Calculated properties

- tetragonal HfO$_4$Zr (I$\bar{4}$m2), (1 0 0) slab, 4.0 Å thick film: HSE06@PBE calculated E$_{gap}$ 6.28 eV
- tetragonal GeHf$_2$O$_8$Si (I$\bar{4}$): GGA-PBEsol calculated E$_{gap}$ 4.51 eV
- trigonal F$_6$GeK$_2$, (10$\bar{1}$0) slab, 9.7 Å thick film: HSE06@PBE calculated E$_{gap}$ 8.31 eV
- InN$_6$Sc$_2$Y$_3$, (010) thin film, thickness ≈ 7 Å, indexed as {110} in the underlying tetragonal cell, La substituted for the outermost Y: GGA-PBE calculated E$_{gap}$ 0.38 eV
- rhombohedral AlAuGa (R$\bar{3}$m), (11$\bar{2}$0) slab, 8.5 Å thick film: GGA-PBE calculated E$_{gap}$ 0.00 eV
- HfPdSi, (001) film, about 11 Å thick, with Pb for the outermost Si: GGA-PBEsol calculated E$_{gap}$ 0.00 eV
- sinoite (N$_2$OSi$_2$), (0 1 0) slab, 8.3 Å thick film: HSE calculated E$_{gap}$ 4.47 eV
- orthorhombic S$_8$VW$_3$ (Pmm2): DFT-LDA calculated E$_{gap}$ 0.00 eV
- hexagonal AgCaP (P$\bar{6}$2m): PBE0 (remark: doubtful: the step to a band edge, which was taken from another method's bands, may not hold here) calculated E$_{gap}$ 0.00 eV
- Mg6SiGe2 (Immm), (001) surface, 20.2 Å film: HSE06@PBE (remark: doubtful: the step to a band edge, which was taken from another method's bands, may not hold here) calculated E$_{gap}$ 0.70 eV
- scheelite LuO$_4$V: HSEsol calculated E$_{gap}$ 4.08 eV [measured: LuO4V (I41/amd): band gap 3.87 eV (luminescence excitation spectra)]
- BeZnO2 (Pmn21): GW (G0W0 from PBE) calculated E$_{gap}$ 4.34 eV